Formula  Space group  System  Method  Calculated bandgap energy [eV]  experimental value
ordered Hf0.5Ti0.5O2  P21212, No. 18  +3% shear strain between [100] and [010]  DFT-HSE06  4.3  Hf0.5Ti0.5O2 (orthorhombic, Pbcn): optical gap 3.42 eV (film, annealed, indirect allowed transition, XPS Hf:Ti 0.38:0.62, optical absorption)
KTaO3  Pm-3m, No. 221  -  PBE0  4.3  band gap 3.65 eV (perovskite, cubic, 77 K, second of two analyses, Faraday effect)
NbCo6Ge4Si2  P-6m2, No. 187  -  AM05  0.0  -
PbSi2CGe2  Imm2, No. 44  -  DFT (LDA)  0.0  -
WVS4  P-6m2  -  SCAN  0.0  -
ordered CdTe0.75Se0.25  P-43m, No. 215  -1% biaxial strain in the (111) plane  DFT-PBE  0.5  -
ordered HgSe0.75S0.25  P-43m, No. 215  -2.4% biaxial strain in the (001) plane  revPBE+D3(BJ)  0.0  -
GaN  -  at 10 GPa  GW (G0W0@PBE)  3.3  GaN (wurtzite, P63mc) at ambient pressure: band gap 3.4 eV (optical)
GaAlB2As4  Pmm2, No. 25  -  HSE06@PBE  1.5  -
WMoS2Se2  Cm  -1% biaxial strain in the (100) plane  PBE0@PBE  1.9  WMoS2Se2 (alloy, P63/mmc): optical gap 1.74 eV (nanostructure, UV-Vis absorbance)
Ca2SrTi3O9  Amm2  -4.5% uniaxial strain along [100]  DFT-PBEsol  2.4  -
2H-AlP  -  -  DFT-PBEsol  1.9  AlP (F-43m): band gap 2.45 eV (300 K)